Simulation summary

aluminium nitride (AlN), (10-10) biaxial strain, ε = +1% by PET-MAD-S 1.6 (machine-learned potential) => cell volume per atom 10.6 Å³ per atom [observed: unstrained AlN (P63mc): volume 10.43 Å³/atom (diffraction)]
metallic silver (Ag), (001) biaxial strain, ε = -1.5% by DFT (PBE) => cell volume per atom 17.7 Å³ per atom [observed: unstrained Ag (Fm-3m): volume 17.06 Å³/atom (diffraction)]
B2 YZn (space group Pm-3m, cubic), (001) biaxial strain, ε = -1% by SevenNet-0 (machine-learned potential) => cell volume per atom 22.8 Å³ per atom [observed: unstrained YZn (Pm-3m): volume 22.56 Å³/atom (diffraction)]
magnesium telluride (MgTe) (space group Cmc2_1, orthorhombic) by DFT-LDA => cell volume per atom 32.3 Å³ per atom [observed: MgTe (P63mc): volume 33.00 Å³/atom (diffraction)]
rock salt cadmium(II) telluride by DFT (PBEsol) => cell volume per atom 26.8 Å³ per atom [observed: CdTe (F-43m): volume 34.01 Å³/atom (diffraction)]
germanium carbide (GeC) (space group R-3m, rhombohedral), -1.2% uniaxial strain parallel to [0001] by DFT (PBEsol) => cell volume per atom 12.1 Å³ per atom
sodium iodide (NaI) (space group Fm-3m, cubic) by DFT (PBEsol) => cell volume per atom 32.9 Å³ per atom [observed: volume 33.90 Å³/atom (diffraction)]
rock salt lanthanum monophosphide (space group Fm-3m, cubic), 8 GPa by BLYP => cell volume per atom 26.5 Å³ per atom [observed: LaP (Fm-3m) at ambient pressure: volume 27.34 Å³/atom (diffraction)]